Calculated properties

compound, space group, system, functional, remark, result, observed
rhombohedral EuNb₆Sn₄Ge, R3̄m, -, PBE+U, -, lattice constant a 5.785 Å; lattice constant c 53.06 Å, -
HfTi2W3N6, P3m1, -, DFT (PBEsol), -, energy of formation -1.04 eV/atom, -
w-InN, -, uniaxial [0001] strain of +0.8%, HSEsol, -, calculated band gap 0.64 eV, unstrained InN (P63mc): band gap = 0.7 eV (approximate)
monoclinic GeSi₃O₈, C2/m, -, HSE06@PBE, -, calculated band gap 5.76 eV, -
orthorhombic AlGaB₂N₄, Amm2, -, PBE0@PBE, -, calculated smallest direct gap 5.201 eV, -
Re3Mn3In2C2, P4mm, +0.5% biaxial strain in the (110) plane, DFT (PBEsol), not the ground state, calculated band gap 0.00 eV, -
Ti8Si5Ge3, P2/m, +1% uniaxial strain along [001], DFT (PBEsol), -, longest distance from Si to its first shell of neighbours 3.020 Å; mean transverse strain -0.386 %, -
monoclinic CrPdOSe, Pm, -, DFT (PBEsol), doubtful: it includes the strain energy of another functional's geometry, energy of formation -0.67 eV/atom, -
HfZrS4, P-4m2, -, DFT (PBE), -, density 5.339 g/cm³; mean distance to the nearest neighbour 2.541 Å; lattice constant a 4.395 Å; lattice constant c 6.408 Å; mean distance from the S site to its 2 nearest neighbours 2.541 Å, -
monoclinic WO3, P21/c, -0.8% uniaxial strain along [001], SevenNet-0 (machine-learned potential), -, volume 14.4 Å³/atom, unstrained WO3 (P21/c): volume = 13.22 Å³/atom (diffraction)
monoclinic Ga₄P₂AsSb, Cm, -, MACE-MPA-0 (machine-learned potential), -, bulk modulus 63 GPa, -
B1 LaAs, -, "biaxial ε∥ = +3%, (001) plane", SevenNet-l3i5 (machine-learned potential), without LO-TO splitting, top optical phonon 116 cm-1, -
In₂SeS, -, "2D form, in-plane uniaxial ε = +1%, ⊥ shortest lattice translation", PBE0@PBE, -, calculated smallest direct gap 3.280 eV, -
Ag4FeO3, Cc, -, PBE+U, -, energy of formation -0.49 eV/atom, -
trigonal NbRe₂, P3̄m1, -, MACE-MPA-0 (machine-learned potential), -, lowest optical phonon at the zone centre (negative if imaginary) 31.12 cm⁻¹, -
monoclinic LiMn₂N₂F₂, Cm, "biaxial ε∥ = -0.5%, (001) plane", DFT (PBE), not the ground state, net moment 1.00 μB/atom, -
trigonal Mo₂S₃Te, P3m1, -, PET-OMAD-S+D3(BJ) (machine-learned potential), -, volume 17.7 Å³/atom, -
monoclinic Sr₂CP₂Cl₂, C2/m, -, DFT-LDA, -, lowest optical phonon at the zone centre (negative if imaginary) 42.06 cm⁻¹, -
trigonal MgMnO₂, P3m1, -, rigid-ion Morse (force field), not the ground state, elastic constant C44 32.74 GPa, -
monoclinic IrCo₅, C2/m, uniaxial [100] strain of +1%, DFT (PBEsol), -, lattice constant a 8.374 Å; lattice constant b 2.535 Å; lattice constant c 6.957 Å; density 12.07 g/cm³; mean distance to the nearest neighbour 2.445 Å; shortest distance from Ir to its first shell of neighbours 2.535 Å, -
PdTa₂S₃Se₃, -, "2D form, uniaxially strained in-plane by +4.8%, normal to a shortest lattice vector, remaining dimensions unchanged", DFT (PBE), -, "density of states within about 0.2 eV of the Fermi level 0.129 states/eV per atom; energy relative to the unstrained cell 19.51 meV/atom; uniaxial stress, positive in tension 3.689 N/m", -
tetragonal GeSi₃, P4̄m2, -, DFT (PBE), -, volume 21.1 Å³/atom, -
trigonal WTa₃SSe₇, P3m1, -, LDA+SOC, -, density of states within about 0.4 eV of the Fermi level 0.520 states/eV per atom, -
orthorhombic CoVSi₂, Pmmm, -, optB88-vdW, -, energy of formation -0.22 eV/atom, -
rhombohedral AgFeC₂O₆, R3̄, uniaxial [0001] strain of -3%, PBE0, not the ground state, net moment 0.50 μB/atom, -
tetragonal CoNiSi₄, P4/mmm, "biaxial ε∥ = -4.5%, (001) plane", SevenNet-0 (machine-learned potential), without LO-TO splitting, top optical phonon 367 cm-1, -
fcc Ir, Fm-3m, -, DFT (PBEsol), -, volume 14.1 Å³/atom, volume = 14.15 Å³/atom (diffraction)
triclinic NaH₂P₃O₉, P1̄, cell parameters taken from NaH₂As₃O₉, DFT (PBEsol), -, calculated smallest direct gap 4.840 eV, -
trigonal InSbNAs, P3m1, -, DFT (PBEsol), -, elastic constant C44 24.17 GPa; Poisson's ratio (Hill average) 0.371; longitudinal speed of sound in a polycrystal 4.054 km/s; transverse speed of sound in a polycrystal 1.835 km/s; elastic Debye temperature 218.9 K, -
orthorhombic In₄PAs₃, Pmm2, "+3.6% (001) biaxial strain, out-of-plane dimension fixed", GFN1-xTB (tight binding), -, "energy relative to the unstrained cell 24.28 meV/atom; mean in-plane stress, positive in tension 3.594 GPa", -
SrFeF4, Cmc21, -, PBE+U, -, largest spin moment on one atom 3.770 μB, -
CoPtNi2Si4, P21/m, -0.8% biaxial strain in the (001) plane, DFT (PBE), -, "density of states within about 0.4 eV of the Fermi level 0.309 states/eV per atom; energy relative to the unstrained cell 1.619 meV/atom; mean in-plane stress, positive in tension -2.515 GPa", -